{"formula": "1T-TaS2", "xc": "optB88-vdW", "volume [Å³ per atom]": 19.7, "experiment": "TaS2 (Fmm2): volume 35.06 Å³/atom (diffraction)"}
{"formula": "BiSbTe3", "sg": "R-3m", "case": "sheet, 1 layer", "xc": "LDA", "ionization energy [eV]": 5.30}
{"formula": "BaSrHfZrO6", "sg": "I-4", "xc": "MACE-MPA-0 (machine-learned potential)", "formation energy [eV per atom]": -3.45}
{"formula": "WC-type VN", "case": "(11-20) face, 5.5 Å thick film", "xc": "GGA-PBE", "mean distance to the nearest neighbour [Å]": 1.966, "distance between the film's outermost nuclei [Å]": 3.917, "shortest distance between two atoms [Å]": 1.908}
{"formula": "Ti4Al2CN", "sg": "P-3m1", "case": "(10-10) face, 10.4 Å thick film", "xc": "GGA-PBEsol", "work function [eV]": 3.80}
{"formula": "InScZnO4", "sg": "R3m", "case": "(11-20) face, 5.1 Å thick film", "xc": "GGA-PBEsol", "theoretical smallest direct gap [eV]": 1.749}
{"formula": "LuF3", "sg": "P-3m1", "case": "(11-20) surface, 7.7 Å film", "xc": "GGA-PBE", "electron affinity [eV]": 1.91}
{"formula": "K2NaCl3", "sg": "P-3m1", "case": "S substituting for Cl (next to 6 K), 1 in 12", "xc": "GGA-PBEsol", "lattice constant a [Å]": 4.229, "lattice constant c [Å]": 10.70, "mean distance from the doped site to its 6 nearest neighbours [Å]": 3.138, "change in volume per atom [%]": 0.580}
{"formula": "GeBiSbTe4", "case": "free-standing 2D crystal", "xc": "GGA-PBEsol", "lattice constant a [Å]": 4.219, "height between the outermost atoms [Å]": 11.00}
{"formula": "Co3Fe", "sg": "Pm-3m", "case": "(111) face, 4.0 Å thick film", "xc": "GGA-PBEsol", "mean distance to the nearest neighbour [Å]": 2.394, "distance between the film's outermost nuclei [Å]": 1.965, "shortest distance between two atoms [Å]": 2.388}
{"formula": "In3Al2GaS3Se3", "sg": "Cm", "xc": "PBE+D3(BJ)", "formation energy [eV per atom]": -0.61}
{"formula": "CdZnW2O8", "sg": "P2", "case": "neutral W vacancy (4-fold site), 24-atom cell, from the pure elements", "xc": "vdW-DF-cx", "remark": "doubtful: it includes the strain energy of another functional's geometry", "formation energy [eV]": 11.95}
{"formula": "HfTiO4", "sg": "P21/m", "case": "P substituting for O (next to 1 Ti), 1 in 32", "xc": "revPBE", "remark": "doubtful: it includes the strain energy of another functional's geometry", "substitution energy [eV]": 6.04}
{"formula": "Tl2O", "sg": "R-3m", "case": "free-standing 2D crystal, number of layers: 2", "xc": "optB86b-vdW", "electron affinity [eV]": 3.90}
{"formula": "ZnSnAsSb", "sg": "R3m", "case": "neutral As vacancy, 28-atom cell, from the pure elements", "xc": "SevenNet-l3i5 (machine-learned potential)", "formation energy [eV]": 0.99}
{"formula": "Ta3Al5", "sg": "P4/mmm", "case": "Si dopant on an Al site (next to 8 Al and 4 Ta), with 20% silicon", "xc": "GGA-PBE", "density of states within about 0.4 eV of the Fermi level [states/eV per atom]": 0.510}